Calculated properties

Calculations on the (100) surface of MgPt2Al in I4/mmm (6.1 Å film) with hybrid DFT (HSE06) yield a work function of 4.33 eV.

With vdW-DF-cx, we obtain for the PdAu4Ag4 (110) surface in #139 (12.2 Å film) a work function of 4.80 eV.

With hybrid DFT (HSE06), we obtain for the (11-20) surface of YZnAsO in R-3m (7.8 Å film) a surface energy of 0.79 J/m².

Calculations on Ti3CoZn2 in #123 with revTPSS (remark: doubtful: the cells may be in different spin or electronic states, so their differences needn't come from the stated change) yield a density of states within about 0.4 eV of the Fermi level of 0.952 states/eV per atom.

Calculations on WMoIrAg in #51 with HSEsol yield a density of states within about 0.2 eV of the Fermi level of 0.460 states/eV per atom.

Calculations on a film with its surfaces parallel to the (100) planes of Rh2InSn (about 9 Å thick ({110} on the underlying cubic axes), with Ga for the outermost In) with vdW-DF2 yield a density of states within about 0.2 eV of the Fermi level of 0.586 states/eV per atom.

With DFT (PBEsol), we obtain for a neutral Si vacancy (site 5 of 6) in GeSi5 in R3 (48-atom cell) a mean outward shift of the defect site's first shell of neighbours of -0.452 Å and a largest shift of a host atom of 0.527 Å.

With DFT-LDA, we obtain for MgY2Ga2 in P4/mbm a density of states within about 0.2 eV of the Fermi level of 0.740 states/eV per atom.

With hybrid DFT (HSE06), we obtain for a (100) film of Ru5Rh (about 12 Å thick ({10-11} on the underlying hexagonal axes)) a work function of 5.13 eV.

Calculations on a 2D form of Zr2TaSe6 in #12 (1 layer) with rVV10 yield a work function of 5.11 eV.

Calculations on the Ge2SnTe4 (110) surface in #12 (7.7 Å film) with DFT (PBEsol) yield a work function of 4.65 eV.

Calculations on Re at the Nb position (ReNb) in M-gadolinium orthoniobate (1 in 4) with LDA+U yield a net spin moment of the cell of 30 μB and a largest spin moment on one atom of 6.876 μB.

Calculations on La at the Ba position (LaBa) in rhombohedral double perovskite Ba2BiTaO6 (1 in 8) with hybrid DFT (HSE06) yield a calculated widest gap near the Fermi level of 1.925 eV, a calculated gap between filled and empty levels of 1.322 eV, a net spin moment of the cell of 1 μB and a largest spin moment on one atom of 0.321 μB. When Ba2BiTaO6 (R-3) is measured, the band gap is 3.2 eV (film, 40 nm, optical absorption).

Calculations on La5As4Sb in Immm with DFT (r2SCAN) yield a density of states within about 0.4 eV of the Fermi level of 0.109 states/eV per atom.

With DFT (r2SCAN), we obtain for BaSrCrO4 in #11 a formation energy of -2.75 eV per atom.

Calculations on Sb2Ga2STe4Se in #8 with rev-vdW-DF2 yield a calculated band gap of 0.00 eV.

With PBEsol+D3(BJ), we obtain for Si2Sb2Te3S3 in P1 a mean electron effective mass of 0.19 electron masses.

Calculations on BaAu2GeS2Se2 in #18 with DFT (PBEsol) yield an onset of strong absorption (10 per μm) of 2.039 eV, a reflectance at 589 nm of 33.49 %, a refractive index at 589 nm of 3.642, an extinction coefficient at 589 nm of 0.596, a refractive index at 193 nm of 1.812 and an extinction coefficient at 193 nm of 1.987.

With DFT (r2SCAN), we obtain for a neutral As antisite on the Ga site (AsGa) (next to 2 N) in Ga3B5N4As4 in #8 (32-atom cell) a largest shift of a host atom of 0.127 Å.

With hybrid DFT (HSE06), we obtain for the HfTaCN (11-20) surface in #156 (6.2 Å film) a density of states within about 0.2 eV of the Fermi level of 0.379 states/eV per atom.

With DFT (PBEsol), we obtain for the Na4OI2 (100) surface in #139 (9.3 Å film) an electron affinity of 2.28 eV.

Calculations on the Sc4SnC2Se (11-20) surface in #187 (5.1 Å film) with DFT (r2SCAN) yield a mean distance to the nearest neighbour of 2.326 Å, a distance between the film's outermost nuclei of 4.503 Å and a shortest distance between two atoms of 2.097 Å.

With vdW-DF2, we obtain for the Au4ZnGe (010) surface in #70 (8.9 Å film) a work function of 5.22 eV.

Calculations on La3In2 in Immm with PBEsol+SOC yield a density of states within about 0.4 eV of the Fermi level of 0.979 states/eV per atom.